Calculated properties

[PET-OMAD-S (machine-learned potential)] orthorhombic PTaO4 (No. 65), +3% uniaxial strain along [010], other dimensions held (remark: without LO-TO splitting): top zone-centre optical mode = 718 cm^-1
[MACE-MPA-0 (machine-learned potential)] orthorhombic Zr2PbBaO6 (No. 25) (remark: without LO-TO splitting): top zone-centre optical mode = 690 cm^-1
[PBE+D3(BJ)] In2AlSb3 (I-4m2) (remark: without LO-TO splitting): top zone-centre optical mode = 312 cm^-1
[MACE-MPA-0 (machine-learned potential)] ScInAl2O6 (R3), -1% biaxial strain in the (11-20) plane (remark: without LO-TO splitting): top zone-centre optical mode = 683 cm^-1
[PET-OMat-S (machine-learned potential)] orthorhombic RuAsN (No. 31) (remark: without LO-TO splitting): top zone-centre optical mode = 597 cm^-1
[PBEsol] cubic Ca3CTe (No. 221), -0.75% uniaxial strain along [001] (remark: without LO-TO splitting): top zone-centre optical mode = 369 cm^-1
[PET-OMat-S (machine-learned potential)] Heusler Co2MnGe (remark: without LO-TO splitting): top zone-centre optical mode = 265 cm^-1
[MEAM (force field)] MnCo7 (P4/mmm) (remark: without LO-TO splitting): top zone-centre optical mode = 245 cm^-1
[SevenNet-0 (machine-learned potential)] tetragonal VNiCa2O6 (No. 123) (remark: without LO-TO splitting): top zone-centre optical mode = 631 cm^-1
[r2SCAN] hexagonal WSi2 (P6222) (remark: without LO-TO splitting): top zone-centre optical mode = 421 cm^-1; vs observed: WSi2 (I4/mmm): highest zone-centre phonon = 450 cm⁻¹ (film, Raman scattering)
[GFN1-xTB (tight binding)] rhombohedral ordered Ge0.25Si0.75 (No. 160) (remark: without LO-TO splitting): top zone-centre optical mode = 442 cm^-1; vs observed: Ge0.25Si0.75 (diamond-type random alloy, Fd-3m): highest zone-centre phonon = 502 cm⁻¹ (film, 300 K, Raman scattering)
[PBE] tetragonal ordered Sc0.5In0.5N (No. 123) (remark: without LO-TO splitting): top zone-centre optical mode = 492 cm^-1